Computed values

At the r²SCAN level, TiTaCu2 (Pmmm) shows a K0 of 163 GPa. Experiment gives SrTe (Fm-3m) a bulk modulus of 40 GPa. According to GGA-PBE, rock-salt SrTe (Fm-3m) has a K0 of 32 GPa. At the GGA-PBEsol level, B2AsBi (P-4m2) shows a K0 of 106 GPa. According to PET-OMAD-S (machine-learned potential), NbTaMo2 (Fm-3m) has a K0 of 208 GPa. At the PET-OMat-S (machine-learned potential) level, Ta2Ag (P-3m1) shows a K0 of 160 GPa. In experiments on SrO (Fm-3m), the bulk modulus is 88 GPa (ultrasonic pulse-echo). According to GGA-PBE, rock-salt SrO (Fm-3m) has a K0 of 85 GPa. According to PET-OMAD-S (machine-learned potential), InGa2AlP4 (I-42m) has a K0 of 76 GPa. According to GGA-PBEsol, NbAs2 (C2/m) has a K0 of 139 GPa. According to GGA-PBEsol, Zr2TaC2N (P-3m1) has a K0 of 280 GPa. At the PET-OMAD-S (machine-learned potential) level, B2 PdBe shows a K0 of 174 GPa. At the PET-OMAD-S (machine-learned potential) level, NaYS2 (R-3m) shows a K0 of 47 GPa. At the GGA-PBEsol level, TiWN (I41md) shows a K0 of 270 GPa. At the GGA-PBEsol level, CuIr (P-3m1) shows a K0 of 255 GPa. According to PET-OMat-S (machine-learned potential), TiRu2Ga (P4/mmm) has a K0 of 202 GPa. At the GGA-PBEsol level, HfZrN2 (P4/mmm) shows a K0 of 280 GPa. According to r²SCAN, W2CSi (P-6m2) has a K0 of 299 GPa. At the GGA-PBEsol level, TaTiC2 (R-3m) shows a K0 of 302 GPa. According to PET-OMAD-S (machine-learned potential), InAl2P2Sb (P3m1) has a K0 of 64 GPa. As measured, unstrained InP (zincblende, F-43m) has a bulk modulus of 71.1 GPa (300 K, derived from measured elastic constants, ultrasonic wave velocity). According to GGA-PBEsol, zinc-blende InP (F-43m) (+1.2% uniaxial strain along [110]) has a K0 of 65 GPa. At the GGA-PBEsol level, MoSiC2 (R3m) shows a K0 of 224 GPa. According to DFT-LDA, ScCu (Pm-3m) (on the lattice of ScAu) has a K0 of 56 GPa. At the GGA-PBEsol level, La2O2Se (P-3m1) shows a K0 of 101 GPa. According to GGA-PBEsol, HgZn2S2Te (P3m1) has a K0 of 60 GPa. According to PET-OMAD-S (machine-learned potential), HfMoCO (P3m1) has a K0 of 242 GPa.